| Compound | Symmetry | System | Theory | Result | observed |
|---|---|---|---|---|---|
| W5MoN6 | Pmm2 | - | DFT (PBE) | volume 10.4 Å³ per atom | - |
| In8SeS4Te3 | Cmm2 | - | DFT (PBEsol) | volume 27.1 Å³ per atom | - |
| InGa4Sb5 | R3m | -1% uniaxial deformation along [0001] | DFT (PBEsol) | mean transverse strain 0.257 % | - |
| PtPdGeSi | Pm | - | DFT (PBEsol) | density 10.84 g/cm³; mean distance to the nearest neighbour 2.460 Å; lattice constant a 5.678 Å; lattice constant b 3.571 Å; lattice constant c 6.077 Å; β of the conventional cell 90.01 ° | - |
| Fe2CoPt | Cmcm | +1.5% [010]/[100] shear strain | DFT (PBEsol) | density of states within about 0.2 eV of the Fermi level 0.822 states/eV per atom; spin polarisation near the Fermi level -52.72 %; largest spin moment on one atom 2.672 μB; energy relative to the unstrained cell 0.908 meV/atom; shear stress 1.642 GPa | - |
| YSc2AlN4 | Pmm2 | - | DFT (PBEsol) | volume 11.4 Å³ per atom | - |
| Ti2GaAl | Cmmm | - | DFT (PBE) | volume 16.0 Å³ per atom | - |
| SiO2 | P6_222 | +1.2% (10-10) biaxial strain | PET-OMat-S (machine-learned potential) | volume 14.2 Å³ per atom | unstrained SiO2 (P6222): volume = 13.23 Å³/atom (diffraction) |
| In2AlP3 | P3m1 | - | DFT (PBEsol) | mean electron effective mass 0.10 electron masses | - |
| BiSb3Te6 | - | free-standing 2D crystal | HSE06 hybrid DFT | ionization potential 5.44 eV | - |
| InSe | - | free-standing 2D crystal | DFT (PBEsol) | electron affinity 4.63 eV | - |
| CsCr2P2 | I4/mmm | - | DFT (PBEsol) | lowest optical phonon at the zone centre (negative if imaginary) 62.75 cm⁻¹ | - |
| TaWMo4P6 | Pmm2 | +1.6% (010) biaxial strain | DFT (PBEsol) | longest distance from P to its first shell of neighbours 2.502 Å; strain normal to the (010) plane -1.038 % | - |
| Sc4C3 | R-3m | - | PET-OMat-S (machine-learned potential) | lowest optical phonon at the zone centre (negative if imaginary) 113.5 cm⁻¹ | - |
| WN2 | P6_3/mmc | +2.4% uniaxial deformation along [0001] | DFT (PBE) | lattice constant a 2.917 Å; lattice constant c 7.982 Å; density 11.96 g/cm³; mean distance to the nearest neighbour 1.658 Å; shortest distance from W to its first shell of neighbours 2.116 Å; longest distance from W to its first shell of neighbours 2.116 Å | unstrained WN2 (phase not stated): density = 7.7 g/cm³ (298 K) |
| tetrataenite (NiFe) | - | +0.75% uniaxial deformation along [001] | DFT (PBE) | net magnetic moment 1.64 μB per atom | unstrained Fe0.5Ni0.5 (alloy, Fm-3m): saturation moment per atom = 1.65 μB (magnetisation) |
| SnPbO3 | Pm-3m | - | MACE-MPA-0 (machine-learned potential) | formation energy -0.79 eV per atom | - |
| Co6Ag | P-3m1 | - | DFT (PBEsol) | volume 11.3 Å³ per atom | - |
| Ga3AlP2Bi2 | Amm2 | - | LAK | volume 27.0 Å³ per atom | - |
| MnFeCo6 | P4/mmm | - | SevenNet-0 (machine-learned potential) | elastic constant C44 94.34 GPa | - |
| In5AlP6 | Pm | - | PET-MAD-S 1.6+D3(BJ) (machine-learned potential) | volume 24.4 Å³ per atom | - |
| InGa5As5Sb | P3m1 | +1.2% (0001) biaxial strain | r2SCAN meta-GGA | volume 25.2 Å³ per atom | - |
| HfTi3N4 | C2/m | -1.2% (100) biaxial strain | DFT (PBEsol) | density of states within about 0.4 eV of the Fermi level 0.386 states/eV per atom; energy relative to the unstrained cell 5.158 meV/atom; mean in-plane stress, positive in tension -6.787 GPa | - |
| cuprite Cu2O | - | +2.4% (001) biaxial strain | DFT (PBEsol) | theoretical smallest direct gap 0.412 eV | unstrained Cu2O (cuprite, Pn-3m): band gap = 2.1 eV |